crystal, symmetry, case, functional, remark, result, experimental value
NaCl-type cadmium selenide, -, "Zr-on-Cd substitution (Zr_Cd), on 1 of 27 sublattice sites", r2SCAN, -, a-axis length 5.696 Å; avg. dopant–NN distance (6 neighbors) 2.733 Å; per-atom volume change ΔV/V0 0.547 %, -
Pd-Ni compound Pd5Ni, "P4/mmm, no. 123", "(101) face, 7.9 Å slab", MEAM (force field), -, surface energy γ 1.67 J m⁻², -
CuAu-ordered copper indium sulfide, -, -, MACE-MPA-0 (machine-learned potential), -, formation energy per atom -0.50 eV atom⁻¹, CuInS2 (I-42d): formation enthalpy = -221.7 kJ/mol
Ca-Mg-Ag compound CaMg5Ag2, "Immm, no. 71", "(010) face, 4.3 Å slab", PBEsol, -, computed VBM–CBM gap 0.00 eV, -
GeO2, Pna21, "(010) surface, 10.8 Å film", PBEsol, -, ionization potential 7.93 eV, -
Cd4AlGa3As4S4, R3m, -, r2SCAN, -, V/N 23.9 A^3/atom, -
Be2Ge2P3As, "C2, no. 5", "Ga-on-Be substitution (Ga_Be), on 1 of 8 sublattice sites", rev-vdW-DF2, doubtful: it includes the strain energy of another functional's geometry, substitution energy 0.98 eV, -
Tl2Au4S3, Pmmn, "neutral S interstitial, 36-atom cell, from the pure elements", optB88-vdW, doubtful: it includes the strain energy of another functional's geometry, ΔEf 0.57 eV, -
CaTiSb2, R3m, "(11-20) surface, 8.1 Å film", MGGAC, -, ionization potential 4.01 eV, -
Ca-Ag compound Ca2Ag, "P-62m, no. 189", -, WC, doubtful: it includes the strain energy of another functional's geometry, formation energy per atom -0.23 eV atom⁻¹, -
ordered CdS0.8Se0.2 (11-20) surface, "R-3m, no. 166", 5.8 Å slab, r2SCAN, -, work function 4.97 eV, -
cesium cerium iodide Cs2CeI6, "P-3m1, no. 164", -, PBEsol, -, computed VBM–CBM gap 0.79 eV, -
Y-Pt-Ni compound YPt3Ni2, "P6/mmm, no. 191", -, HSE06, -, electronic DOS in a window of about ±0.4 eV centered on the Fermi energy 0.608 states/eV per atom, -
Ti3Ta2NbGe4, Amm2, -, LDA, -, electronic DOS in a window of about ±0.4 eV centered on the Fermi energy 0.424 states/eV per atom, -
La-Pd-Hg compound LaPd2Hg2, "Fmmm, no. 69", -, MACE-MPA-0 (machine-learned potential), -, V/N 23.1 A^3/atom, -
BiSb5Se6Te3, Cm, "sheet, 2 layers", HSE06+D3(BJ), -, ionization potential 5.60 eV, -
Y-Co-Ga compound Y2Co2Ga, "P4/mbm, no. 127", "neutral Ga antisite on the Co site (Ga_Co), 30-atom supercell, referenced to the pure elements", r2SCAN+rVV10, -, ΔEf -0.88 eV, -
Ti4CSb2, -, "(001) surface slab, ~14 Å thick, indexed on the ordered crystal's axes", PBEsol, -, work function 3.74 eV, -
Ca-Hf-Zn compound CaHf4Zn5, "P4/mmm, no. 123", "(110) face, 7.0 Å slab", r2SCAN, -, work function 4.03 eV, -
Au5Sn, R32, "Pd substituting for Sn, 1 in 4", PBEsol, doubtful, electronic DOS in a window of about ±0.4 eV centered on the Fermi energy 0.361 states/eV per atom, -
Na2Cu2ZrS4, C2/m, "(001) surface, 6.5 Å film", mBEEF, -, conduction band minimum below the vacuum level 2.52 eV, -
potassium sodium yttrium chloride KNa2YCl6, "R-3, no. 148", -, PET-MAD-S 1.6+D3(BJ) (machine-learned potential), -, V/N 28.7 A^3/atom, -
niobium sulfide Nb3S4, "P63/m, no. 176", "B-on-S substitution (B_S) (6-fold site), on 1 of 16 sublattice sites", r2SCAN, -, a-axis length 9.561 Å; c-axis lattice parameter 3.406 Å; avg. dopant–NN distance (6 neighbors) 2.388 Å; per-atom volume change ΔV/V0 -1.120 %, -
ordered Hf0.8Zr0.2Fe (110) surface, "P4/mmm, no. 123", 8.8 Å slab, PBEsol, -, work function 4.32 eV, -